DFT results

MgNb4O10 (space group P1) by r2SCAN -> formation energy from the elements -2.85 eV atom⁻¹
Ta4BeAl (space group P4/mcc) by r2SCAN -> formation energy from the elements -0.24 eV atom⁻¹
double perovskite calcium magnesium tungstate by r2SCAN -> formation energy from the elements -3.01 eV atom⁻¹
Mg2Pd3Sb (space group P-3m1) by r2SCAN -> formation energy from the elements -0.65 eV atom⁻¹
berthierite (FeSb2S4) by r2SCAN -> formation energy from the elements -0.34 eV atom⁻¹ [experiment: formation enthalpy -256.2 kJ/mol (298.15 K, critical compilation of equilibrium and calorimetric data)]
Ni3Sb4O6F6 (space group I-43m) by r2SCAN+U -> formation energy from the elements -1.90 eV atom⁻¹
Cd4Al6O12S (space group I-43m) by r2SCAN -> formation energy from the elements -2.56 eV atom⁻¹
Li2ThN2 (space group P-3), no spin by r2SCAN -> formation energy from the elements -1.21 eV atom⁻¹
Ti4GeN2 (space group Cmcm) by PBEsol -> formation energy from the elements -1.43 eV atom⁻¹
Hg4CdSe5 (space group I-4m2) by r2SCAN -> formation energy from the elements -0.35 eV atom⁻¹
ZrNi4As2 (space group P42/mnm) by r2SCAN -> formation energy from the elements -0.57 eV atom⁻¹
Zr2N2S (space group P63/mmc) by r2SCANh -> formation energy from the elements -2.02 eV atom⁻¹
Ag2SbTe (space group P-6m2) by r2SCAN+rVV10 -> formation energy from the elements 0.07 eV atom⁻¹
In2SbTe (space group P4/mmm) by r2SCAN -> formation energy from the elements -0.25 eV atom⁻¹
Mg2CdZn2Te5 (space group C2) by HSE06 -> formation energy from the elements -0.77 eV atom⁻¹
Na2MgGeTe4 (space group I-42m) by r2SCAN+rVV10 -> formation energy from the elements -0.72 eV atom⁻¹